First-principles data

MgBi intermetallic (P-6m2) ((0001) in-plane biaxial strain of +2%, no out-of-plane cell relaxation) was studied in PET-OMAD-S (machine-learned potential), where its min. optical phonon freq. at Γ (imag. as negative) equals 115.7 1/cm.
Within PBEsol, cadmium carbonate (R-3c) (cell parameters taken from MgCO3) is found to have a min. optical phonon freq. at Γ (imag. as negative) of -149.8 1/cm.
rhombohedral LaAlO3 (R-3c) was studied in PBEsol, where its min. optical phonon freq. at Γ (imag. as negative) equals 25.08 1/cm and its ⟨ε∞⟩ equals 4.755. Experiment gives it an electronic permittivity of 4.51 (perovskite, single crystal, FTIR reflectivity with factorized TO-LO fit).
ordered Ba0.75Ca0.25Cl2 (Pm-3m) was studied in PBE, where its min. optical phonon freq. at Γ (imag. as negative) equals -43.17 1/cm, its ⟨ε∞⟩ equals 2.938, its directionally averaged long-wavelength refractive index equals 1.714 and its birefringence n∥ − n⊥ relative to the optic axis equals 0.000.
L10 InMg was studied in PET-OMat-S (machine-learned potential) (remark: doubtful: it relaxed to a cell whose proportions differ from the given one's by over 8%), where its min. optical phonon freq. at Γ (imag. as negative) equals 141.1 1/cm.
zircon thorium germanate (-3% [100] uniaxial strain) was studied in r2SCAN, where its min. optical phonon freq. at Γ (imag. as negative) equals 84.10 1/cm, its ⟨ε∞⟩ equals 3.737 and its directionally averaged long-wavelength refractive index equals 1.933. In experiments on unstrained ThGeO4 (I41/amd), the refractive index is 1.954 (at 589 nm, along c, polarizing microscope).
Fe4As (iron arsenide) (P-43m) was studied in PET-OMat-S (machine-learned potential), where its min. optical phonon freq. at Γ (imag. as negative) equals -91.27 1/cm.
Within SevenNet-l3i5 (machine-learned potential), ordered HgS0.2Te0.8 (R3m) is found to have a min. optical phonon freq. at Γ (imag. as negative) of 13.72 1/cm.
TiVSi2 (titanium vanadium silicide) (Pmmm) was studied in PBE, where its min. optical phonon freq. at Γ (imag. as negative) equals 65.32 1/cm.
BF4InSe (F-43m) was studied in PBE (remark: doubtful), where its min. optical phonon freq. at Γ (imag. as negative) equals -42.56 1/cm.
Al2AsSb (P3m1) was studied in LDA, where its min. optical phonon freq. at Γ (imag. as negative) equals 56.86 1/cm.
Within SevenNet-l3i5 (machine-learned potential), aluminum sulfide (R-3c) ((0001)-plane biaxial strain: +3%) is found to have a min. optical phonon freq. at Γ (imag. as negative) of 157.7 1/cm.
GaAlP2 (R3m) (on the lattice of InAlP2) was studied in PBE, where its min. optical phonon freq. at Γ (imag. as negative) equals 102.5 1/cm.
NbNiSi (niobium nickel silicide) (F-43m) (at p = 3 GPa) was studied in PET-OMAD-S (machine-learned potential), where its min. optical phonon freq. at Γ (imag. as negative) equals 264.8 1/cm.
Within PBEsol, LiBiCl6 (lithium bismuth chloride) (R-3) is found to have a min. optical phonon freq. at Γ (imag. as negative) of 66.96 1/cm.
Within PBE+D4, KLiSe (potassium lithium selenide) (P4/nmm) (-0.8% [100] uniaxial strain) is found to have a min. optical phonon freq. at Γ (imag. as negative) of 91.20 1/cm, a ⟨ε∞⟩ of 4.054 and a directionally averaged long-wavelength refractive index of 2.014.
Within PBEsol, MnZnTe2 (manganese zinc telluride) (P-3m1) (remark: not the ground state) is found to have a min. optical phonon freq. at Γ (imag. as negative) of 83.11 1/cm.
Within PBEsol, calcium fluoride (Fm-3m) is found to have a min. optical phonon freq. at Γ (imag. as negative) of 254.0 1/cm.
AgCuAl intermetallic (P3m1) was studied in EAM (force field), where its min. optical phonon freq. at Γ (imag. as negative) equals 77.64 1/cm.
YScN2 (yttrium scandium nitride) (P4/mmm) was studied in LDA, where its min. optical phonon freq. at Γ (imag. as negative) equals -150.2 1/cm.
Within PBEsol, zinc-blende aluminum phosphide ((001)-plane biaxial strain: +2%) is found to have a min. optical phonon freq. at Γ (imag. as negative) of 422.0 1/cm, a ⟨ε∞⟩ of 8.364, a directionally averaged long-wavelength refractive index of 2.892 and a birefringence n∥ − n⊥ relative to the optic axis of -0.036. Measurements on unstrained AlP (cubic, F-43m) find an electronic permittivity of 7.4. Measurements on unstrained AlP (zincblende, F-43m) find a refractive index of 3 (at 500 nm).
Within PET-OMat-S (machine-learned potential), Fe2CoPdNi4 intermetallic (Pmmm) is found to have a min. optical phonon freq. at Γ (imag. as negative) of 129.4 1/cm.
Within PET-OMAD-S (machine-learned potential), CaSnBi2 intermetallic (P4/mmm) is found to have a min. optical phonon freq. at Γ (imag. as negative) of 55.36 1/cm.
Within PBEsol, perovskite barium zirconium sulfide (Pnma) ((100)-plane biaxial strain: +1%) is found to have a min. optical phonon freq. at Γ (imag. as negative) of 48.70 1/cm.